tetragonal CoPO₄ (I-4, #82) was studied in r²SCAN+U, where its atomic volume equals 15.3 Å³/atom.

hexagonal K₂SO₄ (P6₃mc, #186) was studied in r²SCAN, where its atomic volume equals 16.8 Å³/atom. In the lab, K2SO4 (Pnma) shows a volume of 15.22 Å³/atom (100 K, diffraction).

Within r²SCAN, B2 CsH is found to have an atomic volume of 27.8 Å³/atom. In the lab, CsH (Fm-3m) shows a volume of 32.40 Å³/atom (diffraction).

Within r²SCAN+U, Ba2MnScO5 (Pbam) is found to have an atomic volume of 14.9 Å³/atom.

orthorhombic Mo₃Se₂S₄ (Cmcm, #63) was studied in r²SCAN, where its atomic volume equals 20.0 Å³/atom.

Within r²SCAN+rVV10, tetragonal WMnCsCl₇ (P4₂/mmc, #131) is found to have an atomic volume of 25.9 Å³/atom.

Within HSE, monoclinic W₂HfO₈ (C2/m, #12) is found to have an atomic volume of 17.0 Å³/atom.

tetragonal Ta₂GdGe₂ (I4/mmm, #139) was studied in r²SCAN, where its atomic volume equals 19.6 Å³/atom.

Within r²SCANh, tetragonal YNaCl₄ (I4₁/a, #88) is found to have an atomic volume of 24.8 Å³/atom.

Within r²SCAN, orthorhombic CoVB (Pnma, #62) is found to have an atomic volume of 9.3 Å³/atom.

orthorhombic FeSi₂ (Cmcm, #63) was studied in r²SCAN, where its atomic volume equals 12.4 Å³/atom. In the lab, FeSi2 (P4/mmm) shows a volume of 12.47 Å³/atom (diffraction).

TiNbSi (P4/mbm) was studied in r²SCAN, where its atomic volume equals 15.8 Å³/atom.

rhombohedral AlMg₂SbO₆ (R3, #146) was studied in r²SCAN, where its atomic volume equals 10.2 Å³/atom.

Within r²SCAN, tetragonal AlIr₂Mn₂ (P4/mmm, #123) is found to have an atomic volume of 13.9 Å³/atom.

orthorhombic VRb₃Se₄ (Pnma, #62) was studied in r²SCAN+rVV10, where its atomic volume equals 33.1 Å³/atom.

rhombohedral WTeO₆ (R-3, #148) was studied in r²SCAN+D4, where its atomic volume equals 12.0 Å³/atom.